Simulation summary

compound, symmetry, functional, result, lab value
tetragonal cerium dicarbide, -, r2SCANh, spin magnetic moment of Ce 0.93 μ_B, "ordered moment = 1.74 μB (for Ce, 5 K, neutron powder diffraction)"
Ni2Si, Pnma, HSE06+D3, cell volume per atom 10.2 Å^3/atom, volume = 10.92 Å³/atom (diffraction)
cubic germanium telluride, -, DFT-r2SCAN, cell volume per atom 26.7 Å^3/atom, volume = 27.27 Å³/atom (diffraction)
cadmium silicon phosphide chalcopyrite, -, rVV10, "calculated smallest direct band-gap energy Eg,dir 1.43 eV", smallest direct gap = 2.65 eV (298 K)